orthorhombic YCoSn4 [Cmmm] by PBE => formation energy -0.32 eV/atom
PdAg2ZnAl4 [Amm2] by PBE => density of states within about 0.2 eV of the Fermi level 0.241 states/eV per atom
15R-ZnS [R3m] by MACE-MPA-0+D3(BJ) (machine-learned potential) => formation energy -0.87 eV/atom; vs experiment: ZnS (phase not stated): formation enthalpy = -205.6 kJ/mol, or -1.065 eV/atom (298 K)
rhombohedral In5P4Sb [R3m], -2% biaxial strain in the (11-20) plane by GFN1-xTB (tight binding) => energy relative to the unstrained cell 3.125 meV/atom, mean in-plane stress, positive in tension -1.228 GPa
rhombohedral Li2ZrTeO6 [R3] by GW (G0W0 from PBE) => calculated band gap 4.85 eV; vs experiment: band gap = 4.08 eV
tetragonal HfSiO4 [I-4m2] by PBE => density 6.509 g/cm³, mean distance to the nearest neighbour 1.843 Å, lattice constant a 3.747 Å, lattice constant c 9.831 Å, mean distance from the Si site to its 6 nearest neighbours 1.849 Å; vs experiment: HfSiO4 (hafnon, I41/amd): density = 6.976 g/cm³ (X-ray)
GeBi2SeTe3, nanosheet by PBE => mean distance to the nearest neighbour 3.004 Å, height between the outermost atoms 11.06 Å, lattice constant a 4.279 Å, mean distance from the Bi site to its 6 nearest neighbours 3.087 Å
rhombohedral SrAl2TiO6 [R32], on the lattice of SrAl2ZrO6 by PBE => mean distance to the nearest neighbour 1.930 Å, mean distance from the Ti site to its 3 nearest neighbours 1.927 Å
Pb2SnTiO6 [R3m] by PBEsol => density 8.674 g/cm³, mean distance to the nearest neighbour 2.068 Å, lattice constant a 5.665 Å, lattice constant c 13.99 Å, mean distance from the Sn site to its 6 nearest neighbours 2.060 Å
tetragonal IrCuAl4 [P4/mmm] by PBEsol => lattice constant a 4.295 Å, lattice constant c 5.415 Å, density 6.046 g/cm³, mean distance to the nearest neighbour 2.538 Å
hexagonal TiMoN2 [P63/mmc], on the lattice of WMoN2 by LDA => mean distance to the nearest neighbour 2.149 Å, mean distance from the Ti site to its 6 nearest neighbours 2.185 Å
hexagonal Sn [P63/mmc], -0.8% biaxial strain in the (11-20) plane by PET-MAD-S 1.6 (machine-learned potential) => energy relative to the unstrained cell 1.001 meV/atom, mean in-plane stress, positive in tension -0.582 GPa